PBEsol gives TiNb11 [Cmmm] (-3% uniaxial strain along [100]) a theoretical bandgap energy of 0.00 eV.
HSE06 gives Sc2VAsO8 [Amm2] a theoretical bandgap energy of 4.93 eV.
HSE06+D3(BJ) gives C16H30Si2 [P-1] a theoretical bandgap energy of 4.95 eV.
DD-r²SCANH predicts that GdAgOSe [P4/nmm] has a theoretical bandgap energy of 2.22 eV.
vdW-DF2 predicts that Mo3Rh2Cu3 [R32] has a theoretical bandgap energy of 0.00 eV.
DSH predicts that C8H26Al2N4 [P-1] (at 3 GPa) has a theoretical bandgap energy of 6.97 eV.
PBEsol predicts that Ca2CdPSb [Cmc21] has a theoretical bandgap energy of 0.77 eV.
BLYP predicts that FeNi2Se4 [C2/m] (spins 120° spiral) has a theoretical bandgap energy of 0.00 eV. As measured, FeNi2Se4 (C2/m) has a band gap of 0 eV (metallic, no gap).
GW (G₀W₀@PBE) predicts that cubic boron nitride (+1% biaxial strain in the (111) plane) has a theoretical bandgap energy of 6.05 eV. As measured, unstrained BN (zincblende, F-43m) has a band gap of 6.4 eV (300 K, indirect).
HSE06+D3(BJ) predicts that C14H14N4O6 [P-1] (+1.5% uniaxial strain along [100]) has a theoretical bandgap energy of 3.54 eV.
evGW0@PBEsol predicts that Pb2Ga2O5 [Immm] (on the lattice of Pb2Al2O5) has a theoretical bandgap energy of 3.52 eV.
HSE06 gives Ta2NbRe4 [C2/m] a theoretical bandgap energy of 0.00 eV.
HSE06 gives ZnS [P63mc] (+2.4% uniaxial strain along [11-20]) a theoretical bandgap energy of 3.30 eV. As measured, unstrained ZnS (phase not stated) has a band gap of 3.7 eV (0 K).
HSE06 predicts that TiZrTaSe6 [P3m1] (-1.5% biaxial strain in the (0001) plane) has a theoretical bandgap energy of 0.00 eV.
r²SCAN0 predicts that RbKCu4Cl4I2 [Pm] has a theoretical bandgap energy of 4.42 eV.
TASK gives CrAu2Ni [I-4m2] a theoretical bandgap energy of 0.00 eV.